Simulation summary

Formula; Space group; System; lab value; Theory; Remark; Result
KCuHfSe3; Cmcm; -; -; r²SCAN; -; "modulus of rigidity (G) 24 GPa; Young's modulus of elasticity 59 GPa"
Ir4ThCsGe4; P4/nmm; -; -; GGA-PBEsol; -; formation energy per atom -0.5 eV per atom
TaW2Al; P4/nmm; -; -; r²SCAN; -; "crystallographic density D_x 14.68 g/cm3; ΔE vs. competing phases 145 meV per atom; cohesive energy per atom 6.91 eV per atom; density of states at the Fermi energy 0.82 per eV per atom"
Ni3Zr3Sb4; I-43d; -; volume 18.60 Å³/atom (295 K, diffraction); r²SCAN; -; mean atomic volume 19 Å3/atom
NiZr3; Cmcm; -; -; r²SCAN; -; "crystallographic density D_x 6.89 g/cm3; ΔE vs. competing phases 80 meV per atom; cohesive energy per atom 5.58 eV per atom; density of states at the Fermi energy 1.11 per eV per atom"
Ti4ON; P-3m1; -; -; r²SCAN; -; "crystallographic density D_x 5.02 g/cm3; ΔE vs. competing phases 16 meV per atom; cohesive energy per atom 6.10 eV per atom; density of states at the Fermi energy 0.47 per eV per atom"
MgCdS2; P-4m2; neutral Cd vacancy, Cd-rich; -; r²SCAN; -; formation energy E_f 4.7 eV
bismuth(III) selenide; P63mc; -; Bi2Se3 (R-3m): volume 28.38 Å³/atom (diffraction); rev-vdW-DF2; -; mean atomic volume 29 Å3/atom
Tl2Pd5Y; I4/mmm; -; -; r²SCAN; -; magnetic moment per atom 0.0 μ_B/atom
ZnBeC2N4(102) surface; I-42d; -; -; r²SCAN; -; specific surface energy 0.7 J/m^2
MgCdGe2N4; Pc; -; -; HSE06+D3; -; magnetic moment per atom 0.0 μ_B/atom
InLa4KTe4; P2/m; -; -; r2SCAN+rVV10; -; magnetic moment per atom 0.0 μ_B/atom
UNdO4; I41/amd; -; -; HSE; 4f levels left out; computed minimum direct band gap 2.71 eV
cubic zinc nitride; -; -; -; r²SCAN; -; mean atomic volume 11 Å3/atom
Mg45ScNd12; R3m; point defect H_i; -; r²SCAN; 4f moments left out; "binding energy of a single interstitial H atom 0.84 eV; volume change on inserting one H atom 1.3 Å^3; M_tot(host cell + one H atom) − M_tot(host cell) 0.72 μB"
AuCs2I5(100) surface; I4mm; -; -; band alignment in G0W0 (on r2SCAN's bands); about 1.2 eV more on a face of like energy; G0W0 conduction band offset at the most stable surface relative to silicon -0.34 eV
Mn8Ca7Si17O48(110) surface; P1; -; -; r2SCAN+U; -; specific surface energy 0.8 J/m^2
mercury; P4/mmm; -; "Hg (rhombohedral, R-3m): density 14.3 g/cm³; Hg (solid, R-3m): cohesive energy 68 kJ/mol"; r²SCAN; -; "crystallographic density D_x 12.37 g/cm3; ΔE vs. competing phases 11 meV per atom; cohesive energy per atom 0.46 eV per atom; density of states at the Fermi energy 0.28 per eV per atom"
LuGdRbCsO4; P2/m; -; -; r2SCAN+rVV10; -; "crystallographic density D_x 7.32 g/cm3; ΔE vs. competing phases 19 meV per atom; cohesive energy per atom 5.67 eV per atom"
ScHf5Pd16Si7; P4/mmm; (110) surface; -; r²SCAN; -; specific surface energy 1.9 J/m^2
AgSbSe; Pnma; -; -; r2SCAN+rVV10; -; "modulus of rigidity (G) 8 GPa; Young's modulus of elasticity 24 GPa"
BaNb3O6; P63/mcm; -; BaNb3O6 (R3m): volume 13.19 Å³/atom (diffraction); r²SCAN; -; mean atomic volume 15 Å3/atom
Ti4AuN3; P63/mmc; -; -; r²SCAN; -; magnetic moment per atom 0.0 μ_B/atom
Ac4O5Te(01-11) surface; P-3m1; -; -; r²SCAN; -; specific surface energy 0.6 J/m^2
double perovskite ScNaCs2Br6; -; -; -; r2SCAN+rVV10; -; "modulus of rigidity (G) 13 GPa; Young's modulus of elasticity 33 GPa"
Sc5Se6S2; Immm; -; -; r2SCAN+rVV10; -; mean atomic volume 23 Å3/atom
SrCaY2Co2Ru2Si4; P2221; -; -; r²SCAN; -; "crystallographic density D_x 5.03 g/cm3; ΔE vs. competing phases 65 meV per atom; cohesive energy per atom 5.06 eV per atom; density of states at the Fermi energy 0.55 per eV per atom"
NbNa3Se4(101) surface; P-421c; against: InP; -; band alignment (HSE06, as a correction to r2SCAN+rVV10); about 0.8 eV more on a face of like energy; lower of the HSE06 electron and hole injection barriers from InP -0.76 eV
Ta4Ag3LiO12(011) surface; Pm; -; -; r²SCAN; -; specific surface energy 1.1 J/m^2
YHoLi2Te4(10-1) surface; P2/m; -; -; r2SCAN+rVV10; -; specific surface energy 0.6 J/m^2
Co3Cr; P63/mmc; -; -; OFR2; -; magnetic moment per atom 0.2 μ_B/atom
VAu3Te4; P-43m; -; -; r2SCAN+rVV10; -; "crystallographic density D_x 8.12 g/cm3; ΔE vs. competing phases 104 meV per atom; cohesive energy per atom 3.44 eV per atom"